Calculated properties

Task: estimate the HSE06 result for cubic perovskite CsMgH3.
Answer: calculated least direct gap 4.96 eV

Experiment gives LiYO2 (phase not stated) a density of 4.12 g/cm³.
Q: What does HSE06 give for tetragonal LiYO2 in I41/amd?
A: The calculated least direct gap is 5.89 eV, the density is 4.17 g/cm³ and the energy above competing phases is 33 meV/atom.

Task: estimate the HSE06 result for Li3As in Fm-3m.
Answer: calculated least direct gap 3.22 eV

Task: estimate the r2SCANh result for AcAgO2 in R-3m.
Answer: calculated least direct gap 3.96 eV, calculated band gap with spin-orbit coupling 3.51 eV, density 7.20 g/cm³ and energy above competing phases 22 meV/atom

As measured, Bi2O3 (β, tetragonal, P-421c) has a band gap of 2.58 eV.
Q: What does PBE give for Bi2O3 in C2?
A: The calculated least direct gap is 1.71 eV.

Q: What does HSE06 give for Pb2BeF6 in P-3m1?
A: The calculated least direct gap is 6.43 eV, the density is 7.97 g/cm³ and the energy above competing phases is 168 meV/atom.

Task: estimate the HSE06 result for BeInI4 in P222.
Answer: calculated least direct gap 3.01 eV

Task: estimate the HSE06 result for PbAlB2O5F in Pmn21.
Answer: calculated least direct gap 4.71 eV

Task: estimate the r2SCAN+U result for Li3NiCr2O6 in P-1.
Answer: calculated least direct gap 0.45 eV

Q: What does r2SCANh give for LiMg2AlS4 in Pmn21?
A: The calculated least direct gap is 5.14 eV, the density is 2.05 g/cm³ and the energy above competing phases is 11 meV/atom.

Task: estimate the HSE06 result for NaLaHg2F8 in I422.
Answer: calculated least direct gap 4.48 eV

Experimentally, ZrO2 (monoclinic, P21/c) has a smallest direct gap of 5.3 eV (electron energy loss spectroscopy).
Q: What does HSE06 give for ZrO2 in I4/m?
A: The calculated least direct gap is 5.89 eV.